DFT results

At the HSEsol level, MgCd4Se2Te3 (#119) (+1.5% uniaxial strain parallel to [110]) shows a computed minimum direct energy gap of 1.513 eV.
At the PBEsol+D3(BJ) level, CuInC2O6 (#148) shows a computed minimum direct energy gap of 0.294 eV.
According to vdW-DF-C09, CdSnMoO6 (cadmium tin molybdenum oxide) (#149) has a computed minimum direct energy gap of 1.819 eV.
At the r2SCAN meta-GGA level, Cd2ZnTe3 (Imm2) shows a computed minimum direct energy gap of 1.306 eV.
According to HSE06@PBE, MgZnSSe (P3m1) has a computed minimum direct energy gap of 3.042 eV.
At the DFT (PBEsol) level, Pb3HfSn2O9 (Cmmm) shows a computed minimum direct energy gap of 2.626 eV.
At the GW (G0W0@PBE) level, w-BN (P63mc) shows a computed minimum direct energy gap of 10.28 eV. Experimentally, BN (hexagonal (h-BN), P63/mmc) has a smallest direct gap of 6.4 eV (film, 300 K, photocurrent spectroscopy).
According to LDA (VWN), rhombohedral Bi2Se3 (remark: doubtful: the gap is so narrow that the bands may be crossed or inverted) has a computed minimum direct energy gap of 0.045 eV. Experiment gives it a band gap of 0.27 eV (tetradymite, 298 K).
At the WC level, InGaAl2N4 (Pm) (+2% biaxial strain in the (001) plane) shows a computed minimum direct energy gap of 1.543 eV.
According to DFT (PBE), Zn3CdF8 (zinc cadmium fluoride) (#221) has a computed minimum direct energy gap of 3.149 eV.
At the HSE06@PBE level, Cd2SiO4 (#122) shows a computed minimum direct energy gap of 3.062 eV.
According to PBE+SOC, a 2D sheet of SnSb2Te4 (ε_biax = +1.6% in plane) has a computed minimum direct energy gap of 0.591 eV.
According to DFT-LDA, ScNbO4 (scandium niobium oxide) (#115) (same cell size and shape as AlNbO4) has a computed minimum direct energy gap of 2.318 eV. When unstrained ScNbO4 (monoclinic wolframite-type, P2/c) is measured, the band gap is 4.8 eV (powder, UV-vis diffuse reflectance).
According to GW (G0W0@PBE), wurtzite ZnS has a computed minimum direct energy gap of 3.461 eV. In the lab, it shows a band gap of 3.91 eV (2H, 2 K, gap at Gamma).
According to r2SCAN meta-GGA, LuSBr (#59) has a computed minimum direct energy gap of 3.160 eV.
According to DFT (PBEsol), HfS2 (hafnium sulfide) (#227) has a computed minimum direct energy gap of 0.557 eV.
At the r2SCAN meta-GGA level, Cu3VSeS3 (#160) shows a computed minimum direct energy gap of 1.480 eV.
According to HSE06@PBE, Ge2BiSb3Te8 (#6) (biaxially strained by +1.5% in the (001) plane) (remark: doubtful: the step to a band edge, which was taken from another method's bands, may not hold here) has a computed minimum direct energy gap of 0.426 eV.
According to PBE0@PBE, GaAs (gallium arsenide) has a computed minimum direct energy gap of 1.419 eV. As measured, it has a band gap of 1.35 eV (direct).
According to TPSS, FeSi-type RuSi (biaxially strained by +1% in the (001) plane) has a computed minimum direct energy gap of 0.365 eV. As measured, unstrained RuSi (P213) has a band gap of 0.31 eV (activated resistivity).
According to AM05, half-Heusler TiPtSn (+3% (001) biaxial strain, out-of-plane dimension fixed) has a computed minimum direct energy gap of 1.339 eV.
At the HSE06@PBE level, Ga3AlB2N6 (Cm) shows a computed minimum direct energy gap of 2.826 eV.
At the DFT (PBE) level, Ti2Pt2SiGe (P-4m2) (-1.2% uniaxial strain along [100]) shows a computed minimum direct energy gap of 0.836 eV.
According to DFT (PBEsol), LiCuO (lithium copper oxide) (#63) has a computed minimum direct energy gap of 1.154 eV.